Simulation summary

Within PBE0@PBE, a free-standing 2D crystal of monoclinic InSe (4L) is found to have a calculated minimum direct band gap of 2.514 eV. Experiment gives bulk InSe (rhombohedral, R3m) a smallest direct gap of 1.35 eV. MgIn2 (space group C2/m) was studied in DFT (PBEsol), where its lattice parameter a equals 10.29 Å, its lattice constant b equals 4.332 Å and its lattice parameter c equals 3.356 Å. Substitutional carbon on the nitrogen site (next to 1 Sc and 5 Ti) in ScTi$_{3}$N$_{4}$ (space group Cmmm) (doped with 6.25% carbon) was studied in RPBE, where its electronic DOS in a window of about ±0.4 eV centered on the Fermi energy equals 0.355 states/eV per atom. Within DFT (PBE), orthorhombic PdSe$_{2}$ (space group Pbca) is found to have a lattice parameter a of 6.226 Å, a lattice constant b of 6.289 Å, a lattice parameter c of 6.290 Å, a D$_{calc}$ of 7.130 g/cm³, a mean nearest-neighbor separation of 2.494 Å and a separation of the closest pair of atoms of 2.437 Å. Experimentally, PdSe2 (Pbca) has a = 5.741, b = 5.866, c = 7.691 Å (powder, on the paper's own axes) and a density of 6.77 g/cm³ (distorted pyrite-type orthorhombic). Within PET-OMAD-S (machine-learned potential), a neutral vacancy on the scandium sublattice in ScHfSi (space group P6$_{3}$/mmc) (36-atom cell, chemical potentials of the pure elements) is found to have a formation energy of 2.2 eV. HgZnSSe (space group P3m1) was studied in MACE-MPA-0 (machine-learned potential), where its volume per atom equals 25 A^3/atom. Within PET-OMat-S (machine-learned potential), a (11$\bar{2}$0)-oriented Ti$_{2}$ZrCN$_{2}$ surface (space group P3m1) (9.3 Å thick layer) is found to have a surface energy per unit area of 2.6 J/m². TaNbCTe (space group Imm2) was studied in DFT (PBE), where its volume per atom equals 17 A^3/atom. Within hybrid DFT (HSE06), a sheet of Bi3SbTeSe5 is found to have a calculated bandgap energy of 1.2 eV. a (001)-oriented NaSbO$_{2}$ surface (space group C2/c) (8.7 Å thick layer) was studied in DFT (r2SCAN), where its ionisation energy equals 4.8 eV. Within DFT (r2SCAN), a (10$\bar{1}$0)-oriented NaHg$_{2}$ surface (space group P6/mmm) (4.5 Å thick layer) is found to have a workfunction of 3.3 eV. HfSiC$_{2}$ (space group Cm) was studied in DFT (PBE), where its lattice parameter a equals 27.17 Å, its lattice constant b equals 3.347 Å, its lattice parameter c equals 5.856 Å and its ∠(a, c) of the conventional cell equals 94.38 degrees. Within MACE-MPA-0+D3(BJ) (machine-learned potential), Li2BiNbO6 (space group Amm2) is found to have a volume per atom of 15 A^3/atom. CaPd$_{2}$Ge$_{2}$ (space group I4/mmm) (-1.5% biaxial strain in the (001) plane, indexed on the ordered cell) was studied in DFT (PBE), where its electronic DOS in a window of about ±0.4 eV centered on the Fermi energy equals 0.535 states/eV per atom. A free-standing 2D crystal of tetradymite-type Bi$_{2}$SeTe$_{2}$ (space group R$\bar{3}$m) (1 layer thick) was studied in r2SCAN+D3(BJ), where its mean nearest-neighbor separation equals 3.050 Å, its out-of-plane distance between the outermost atoms equals 7.243 Å and its lattice parameter a equals 4.289 Å. A free-standing 2D crystal of GeAsSe (space group Pnna) (2L) was studied in PBEsol+D3(BJ), where its calculated minimum direct band gap equals 1.691 eV. Within DFT (PBEsol), 2H-GaSb is found to have a lattice parameter a of 4.308 Å, a lattice parameter c of 7.095 Å, a D$_{calc}$ of 5.577 g/cm³, a mean nearest-neighbor separation of 2.643 Å and a separation of the closest pair of atoms of 2.643 Å. As measured, GaSb (F-43m) has a density of 5.62 g/cm³ (298 K). Within DFT (PBE), substitutional cadmium on the magnesium site (site 2 of 2) in Mg$_{6}$AlSn (space group P$\bar{6}$m2) (1 in every 18 substituted) is found to have an electronic DOS in a window of about ±0.4 eV centered on the Fermi energy of 0.432 states/eV per atom. The (0001) surface of Pt2Sn3 (space group P63/mmc) (19.5 Å film) was studied in DFT (PBEsol), where its workfunction equals 4.0 eV. Within WC, Hf3ZrN4 (space group Pm-3m) (remark: doubtful: it includes the strain energy of another functional's geometry) is found to have a formation energy from the elements of -1.9 eV atom⁻¹. Within HSE06@PBE, MgZn$_{4}$O$_{5}$ (space group I$\bar{4}$) is found to have a calculated widest band gap in the vicinity of the Fermi level of 2.969 eV and a calculated energy gap between occupied and unoccupied states of 2.969 eV. Experiment gives Mg0.2Zn0.8O (wurtzite, P63mc) a band gap of 3.58 eV (film, 300 K, UV-Vis transmittance and reflectance). Within DFT (LDA), Ge$_{2}$Si$_{5}$C$_{5}$ (space group Cm) is found to have an electronic DOS in a window of about ±0.4 eV centered on the Fermi energy of 0.134 states/eV per atom. Cd$_{2}$Zn$_{2}$Te$_{3}$Se (space group R3m) was studied in DFT (LDA), where its hole effective mass (harmonic mean over directions) equals 0.178 m_0. a (010)-oriented InSn surface (space group C2/m) (10.1 Å thick layer) was studied in PW91 (remark: doubtful: it includes the strain energy of another functional's geometry), where its surface energy per unit area equals 0.3 J/m².